Calculated properties

With r²SCAN, we obtain for an atomically thin sheet of hexagonal AsB (space group P63/mmc) (number of layers: 4) a valence band maximum below the vacuum level of 5.19 eV. With GGA-PBE, we obtain for a vanadium atom occupying a tungsten lattice site in hexagonal Mo2N5TaW2 (space group P-6m2) (on 1 of 8 sublattice sites) a mean density of states in a window of roughly ±0.4 eV centred on EF of 0.502 states/eV per atom. Calculations on a neutral gadolinium-on-indium antisite (Gd_In) in rhombohedral GdInN2 (space group R-3m) (28-atom supercell, referenced to the pure elements) with SevenNet-l3i5 (machine-learned potential) yield an energy of formation of -3.10 eV. Calculations on cubic TiS2 (space group Fd-3m) with PET-MAD-S 1.6 (machine-learned potential) yield a V/N of 19.6 A^3/atom. In experiments on TiS2 (C2/m), the volume is 39.12 Å³/atom (diffraction).